Calculated properties

Crystal & Space group & Case & observed & Method & Result \\
\hline
wurtzite AlAs & P63mc & at 2 GPa & AlAs (F-43m) at ambient pressure: thermal conductivity 0.91 W/(cm K), or 91 W/(m K), thermal conductivity 98 W/(m K) (300 K), thermal conductivity 84 W/(m K) (bulk, approximate value) & DFT-PBEsol & lowest q = 0 optical phonon frequency ν_opt (minus sign if imaginary) 63.58 1/cm; isotropic average of the lattice thermal conductivity tensor at 300 K 57.04 W m⁻¹ K⁻¹; in-plane (⊥ c) lattice thermal conductivity at 300 K 56.21 W m⁻¹ K⁻¹; κph ∥ c at 300 K 58.69 W m⁻¹ K⁻¹; lattice thermal conductivity (κxx + κyy + κzz)/3 at 300 K with one isotope per element 57.04 W m⁻¹ K⁻¹ \\
Ga6SbAs5 & Cm & - & - & PET-MAD-S 1.6 (machine-learned potential) & lowest q = 0 optical phonon frequency ν_opt (minus sign if imaginary) 47.91 1/cm \\
NdTaSbO & P4/nmm & - & - & SevenNet-l3i5 (machine-learned potential) & lowest q = 0 optical phonon frequency ν_opt (minus sign if imaginary) 45.81 1/cm \\
Ga3AlPAs3 & Pmm2 & -1.5% uniaxial strain along [010] & - & DFT-r2SCAN & lowest q = 0 optical phonon frequency ν_opt (minus sign if imaginary) 72.61 1/cm; direction-averaged optical dielectric constant 10.05; zero-frequency electronic refractive index (directional average) 3.170 \\
sudovikovite (PtSe2) & - & - & - & rVV10 & lowest q = 0 optical phonon frequency ν_opt (minus sign if imaginary) 151.5 1/cm \\
chalcopyrite BeSiN2 & I-42d & - & - & DFT-PBEsol & lowest q = 0 optical phonon frequency ν_opt (minus sign if imaginary) 433.2 1/cm \\
L12 HfPt3 & Pm-3m & -2.25% biaxial strain in the (001) plane, other dimensions held & - & DFT-HSE06 & lowest q = 0 optical phonon frequency ν_opt (minus sign if imaginary) 124.1 1/cm \\
ordered NaIn0.5Ga0.5H2 & Amm2 & +0.8% axial strain in the [001] direction & - & DFT-HSE06 & lowest q = 0 optical phonon frequency ν_opt (minus sign if imaginary) -44.76 1/cm \\